DFT results

When tetragonal RuPd8 [I4/mmm, tetragonal] is calculated with DFT-LDA, the magnetization M is 0.21 μ_B/atom.
When orthorhombic Co2PtNi [Pmmm, orthorhombic] is calculated with r2SCAN meta-GGA, the theoretical energy gap is 0.00 eV.
We ran r2SCAN meta-GGA on rhombohedral Sr2BiSbO6 [R-3, rhombohedral] (P = 4 GPa) and found that its electron effective mass is 0.48 m₀.
We ran DFT-LDA on hexagonal BaPt3Cu2 [P6/mmm, hexagonal] (ε_[0001] = -1.2%, uniaxial) and found that its average volume per atom is 17.1 Å3/atom.
When V2Ta3Si4 [P21/c] is calculated with PET-OMat-S (machine-learned potential) (remark: without LO-TO splitting), the top zone-centre optical mode is 495 1/cm.
When hexagonal TaCu5 [P-62m, hexagonal] (ε_[0001] = +3%, uniaxial) is calculated with WC, the mean density of states in a window of roughly ±0.2 eV centred on EF is 0.381 states/eV per atom.
When AuBiTe [C2/c] (+2.4% biaxial strain in the (001) plane, other dimensions held) is calculated with r2SCAN meta-GGA, the theoretical smallest direct gap is 0.587 eV.
When tetragonal FePdSb [P4/nmm, tetragonal] (↑↑↓↓ spin order) is calculated with r2SCAN meta-GGA, the mean density of states in a window of roughly ±0.4 eV centred on EF is 0.598 states/eV per atom and the largest atomic spin magnetic moment is 3.022 μ_B.
We ran DFT (PBEsol) on orthorhombic CrSb2 [Pnn2, orthorhombic] (ε = +2% along [100], all other strain components zero) and found that its magnetization M is 0.00 μ_B/atom. Experiment gives unstrained CrSb2 (I4/mcm) a saturation moment per atom of 0.4 μB (saturation moment).
When Ta8Re [I4/mmm] is calculated with r2SCAN meta-GGA, the mean density of states in a window of roughly ±0.2 eV centred on EF is 0.959 states/eV per atom.
We ran DFT (PBEsol) on Ca2Cd3Cu2 [C2/m] (-1.6% biaxial strain in the (001) plane) and found that its mean density of states in a window of roughly ±0.2 eV centred on EF is 0.441 states/eV per atom, its E_strained − E_unstrained is 2.823 meV/atom and its mean in-plane stress σ∥ (positive = tensile) is -1.307 GPa.
We ran HSE06 hybrid DFT on trigonal AgLi2IrH6 [P-3m1, trigonal] (biaxially strained by +0.5% in the (0001) plane) and found that its theoretical energy gap is 3.13 eV.
We ran r2SCAN meta-GGA on orthorhombic Rh2NiAgAl4 [Amm2, orthorhombic] (P = 10 GPa) and found that its average volume per atom is 12.9 Å3/atom.
We ran DFT (PBEsol) on 51R-SiC (ε = +3.6% along [0001], all other strain components zero) and found that its E_strained − E_unstrained is 21.52 meV/atom and its tension-positive uniaxial stress is 18.04 GPa.
When cubic HfAgZn2 [Fm-3m, cubic] is calculated with r2SCAN meta-GGA, the density ρ is 10.62 g/cm³, the mean nearest-neighbour distance is 2.766 Å, the unit-cell parameter a is 6.389 Å and the average of the 8 shortest interatomic distances from the Hf site is 2.766 Å.
When trigonal CuSbF6 [P3m1, trigonal] is calculated with LDA+U, the mean density of states in a window of roughly ±0.4 eV centred on EF is 0.200 states/eV per atom, the spin polarisation near the Fermi level is -21.74 % and the largest atomic spin magnetic moment is 0.680 μ_B.
When tetragonal AgAl3In2Se8 [P-4, tetragonal] is calculated with HSE06 hybrid DFT, the unit-cell parameter a is 5.651 Å, the lattice constant c is 11.79 Å, the density ρ is 4.632 g/cm³ and the mean nearest-neighbour distance is 2.428 Å.
When trigonal InAl2NP2 [P3m1, trigonal] is calculated with PET-OMat-S (machine-learned potential), the E_f is -0.33 eV per atom.
When C6H2B2Br2Se4 [P-1] (on the lattice of C6H2B2Cl2Se4) is calculated with rev-vdW-DF2, the electron effective mass is 1.56 m₀.
We ran PET-OMat-S (machine-learned potential) on tetragonal CsRbIrCl4Br2 [I-4m2, tetragonal] and found that its average volume per atom is 32.5 Å3/atom.
We ran BEEF-vdW on tetragonal K2LaNb5O15 [P4/mbm, tetragonal] (biaxially strained by -1.2% in the (001) plane) and found that its harmonic average of the effective mass of holes over crystal directions is 2.373 m₀, its E_strained − E_unstrained is 4.408 meV/atom and its mean in-plane stress σ∥ (positive = tensile) is -4.027 GPa.
When NiAs-type VS [P6_3/mmc, hexagonal] is calculated with r2SCAN+rVV10, the mean density of states in a window of roughly ±0.2 eV centred on EF is 0.745 states/eV per atom and the mean Fermi speed is 3.622 10⁵ m/s.
When rhombohedral LaAlO3 [R-3c] is calculated with vdW-DF2 (remark: doubtful), the harmonic average of the effective mass of holes over crystal directions is 1.686 m₀.
We ran AM05 on tetragonal TaRu4Al3 [P4/mmm, tetragonal] and found that its E_f is -0.67 eV per atom.
When rhombohedral InBiSe2 [R3m, rhombohedral] (ε_[1-100] = +0.5%, uniaxial) is calculated with r2SCAN+rVV10, the average volume per atom is 29.3 Å3/atom.
When InFeI3 [C2/m] is calculated with PBEsol+DMFT, the largest local d moment surviving at long times in the paramagnet is 3.832 μ_B and the largest instantaneous d-electron local moment is 3.860 μ_B.
We ran HSE06 hybrid DFT on trigonal HgGe3C2 [P3m1, trigonal] (keeping the PbGe3C2 lattice) (remark: doubtful) and found that its mean density of states in a window of roughly ±0.2 eV centred on EF is 0.296 states/eV per atom.
We ran HSE06 hybrid DFT on tetragonal WAl8 [I4/mmm, tetragonal] (remark: without LO-TO splitting) and found that its top zone-centre optical mode is 338 1/cm.
When tetragonal Ta8Ru [I4/mmm, tetragonal] is calculated with DFT (PBEsol), the mean density of states in a window of roughly ±0.2 eV centred on EF is 0.993 states/eV per atom.
When tetragonal In2BAl2P5 [I-4m2, tetragonal] is calculated with DFT (PBEsol), the E_f is -0.20 eV per atom.
When monoclinic Pb7SnS6Se2 [P2/m, monoclinic] (biaxially strained by +3% in the (100) plane) is calculated with MACE-MPA-0 (machine-learned potential), the E_strained − E_unstrained is 12.45 meV/atom and the mean in-plane stress σ∥ (positive = tensile) is 2.331 GPa.
We ran MACE-MPA-0 (machine-learned potential) on rhombohedral Nb2W5 [R-3m, rhombohedral] (remark: without LO-TO splitting) and found that its top zone-centre optical mode is 235 1/cm.